| compound | symmetry | system | method | remark | result | experiment |
|---|---|---|---|---|---|---|
| orthorhombic PtRu3(100) | Imm2 | 5.4 Å slab | r2SCAN | - | E_vac − EF 4.78 eV | - |
| Ta2VC3 | I4/mmm | - | MACE-MPA-0 (machine-learned potential) | - | bulk modulus B 334 GPa | - |
| rhombohedral magnesium silicon nitride (MgSiN2) | R-3m | (11-20) facet, 4.2 Å slab | r2SCAN+rVV10 | - | ionization potential (IP) 4.13 eV | - |
| TiO2 | Imma | N substituting for O (site 1 of 2), under +3% of biaxial strain in the (100) plane, 12.5% N | LDA | - | net magnetic moment of the simulation cell (spin only) 1 Bohr magnetons; largest on-site spin moment 0.751 Bohr magnetons | - |
| tetragonal tin(IV) fluoride (SnF4) | I4/mmm | two-dimensional crystal, 4-layer slab | LDA | - | ionization potential (IP) 10.97 eV | - |
| C40 tantalum disilicide(0001) | P6222 | 4.4 Å slab | LDA | - | mean NN distance 2.539 Å; film thickness measured between the outermost atomic centers 2.385 Å; shortest interatomic distance d_min 2.539 Å | - |
| trigonal Sn3S2Se4 | P3m1 | point defect V_S× (site 1 of 2), 36 atoms per supercell, pure elements as reference | PBE+D3(BJ) | doubtful | formation energy 1.57 eV | - |
| Sn3CdO4 | - | point defect Ag_Sn (site 2 of 2) in a sheet, with 16.7% silver | PBE+D3 | doubtful | E_vac − EF 4.86 eV | - |
| Pd | Fm-3m | - | r2SCAN | - | average volume per atom 14.9 A^3/atom | volume = 14.71 Å³/atom (diffraction) |
| trigonal SbTe2 | P-3m1 | point defect Te_Sb×, simulation box of 27 atoms | PBEsol | - | electronic density of states near the Fermi level (within about 0.4 eV) 0.520 states/eV per atom | - |
| 2H-tungsten ditelluride | - | - | LDA | - | electron effective mass m* 0.43 m0 | - |
| Ge3C | Cm | Sb substituting for Ge (site 1 of 12), 1 in 36 | LDA | - | electronic density of states near the Fermi level (within about 0.4 eV) 0.137 states/eV per atom | - |
| B20 cobalt monogermanide(001) | P213 | 13.9 Å slab | revTPSS | - | E_vac − EF 4.53 eV | - |
| hexagonal VCoTe4 | P-6m2 | point defect Mo_V, 1/4 substitution | LDA | doubtful: it includes the strain energy of another functional's geometry | energy of substitution 0.24 eV | - |
| wurtzite indium antimonide(11-20) | - | 4.6 Å slab | PBEsol | - | CBM depth below vacuum 3.70 eV | InSb (cubic, F-43m): electron affinity = 4.59 eV |
| K8Ag2Au2BiSb3 | Cm | - | PET-OMat-S+D3(BJ) (machine-learned potential) | - | ΔHf -0.41 eV atom⁻¹ | - |
| orthorhombic AlIn2As2Sb(100) | Imm2 | 4.4 Å slab | HSE06+D3(BJ) | - | calculated direct band gap 2.058 eV | - |
| SnSSe | C2/m | - | HSE06 | - | calculated VBM–CBM gap 1.46 eV | SnSSe (alloy, P-3m1): band gap = 1.59 eV (nanostructure, diffuse reflectance) |
| In3Se2S | Cm | sheet, 1 layer | rev-vdW-DF2 | doubtful: it includes the strain energy of another functional's geometry | ΔHf -0.49 eV atom⁻¹ | - |
| hcp copper(0001) | - | 8.3 Å slab | PBE | - | electronic density of states near the Fermi level (within about 0.2 eV) 0.366 states/eV per atom | - |
| CuPt-ordered In2PAs | - | point defect As_i×, 28 atoms per supercell, pure elements as reference | MACE-MPA-0+D3(BJ) (machine-learned potential) | - | formation energy 2.11 eV | - |
| Ga3AsSb2 | I-4m2 | (100) surface, 4.2 Å film | PBEsol | - | calculated VBM–CBM gap 0.74 eV | - |
| orthorhombic PbSbO2Cl(100) | Cmcm | 5.7 Å slab | r2SCAN+rVV10 | - | CBM depth below vacuum 4.20 eV | - |
| tetragonal Ga2CuLiS4 | I-42m | - | PBEsol | - | calculated widest band gap in the vicinity of the Fermi level 1.124 eV; calculated highest occupied to lowest unoccupied eigenvalue gap 1.124 eV | - |